Computed values

Compound & Space group & System & Method & Remark & Result & experiment \\
\hline
zircon-type holmium orthovanadate & - & - & vdW-DF2 & - & a 7.244 Å; c lattice constant 6.424 Å & a = 7.06, c = 6.25 Å (diffraction) \\
gamma-silicon nitride & Fd-3m & - & vdW-DF-cx & - & speed of sound for longitudinal waves 12.7 km s⁻¹; transverse sound speed c_T 7.97 km s⁻¹; T_Debye 1274 K & longitudinal speed of sound 12.55 km/s (cubic spinel (gamma), ceramic, Brillouin scattering), transverse speed of sound 7.84 km/s (cubic spinel (gamma), ceramic, Brillouin scattering); Si3N4 (phase not stated): Debye temperature 1150 K \\
cubic IrSn₂ & Fm-3m & - & BEEF-vdW & - & a 6.470 Å & a = 6.34 Å (fluorite, 298 K) \\
tetragonal BiOI & P4/nmm & - & r²SCAN & - & a 4.007 Å; c lattice constant 9.611 Å & a = 3.984, c = 9.128 Å (tetragonal) \\
B2 YRh & Pm-3m & - & MACE-MPA-0 (a learned potential that was trained on PBE), at its own relaxed structure and not DFT's & - & E_f -0.85 eV/atom & formation enthalpy -152 kJ/mol, or -0.789 eV/atom \\
perovskite KMgF3 & Pm-3m & on the r2SCAN structure & r2SCAN with independent particles and G0W0's gap, where absorption reaches 1 per μm & by direct transitions alone, 0.33 eV above the indirect gap & calculated optical gap E_opt 12.75 eV & - \\
pyrite-type manganese ditelluride & - & - & r2SCANh & - & calculated direct gap E_g^dir 0.90 eV & - \\
NbS2Cl2 & C2/m & - & PBE0 & it relaxed far from the starting structure & E_f -1.19 eV/atom & - \\
L12 Cu3Au & Pm-3m & - & vdW-DF3-opt2 & - & average volume per atom 13.2 Å3/atom & volume 13.08 Å³/atom (diffraction) \\
tetragonal ScCu₂ & I4/mmm & - & LDA & - & E_f -0.27 eV/atom & - \\
V₂GeC MAX phase & - & - & r2SCAN+D3 & - & E_f -0.55 eV/atom & - \\
monoclinic indium(III) bromide (InBr₃) & C2/m & - & BLYP & it relaxed far from the starting structure & E_f -0.84 eV/atom & formation enthalpy -428.9 kJ/mol (298 K) \\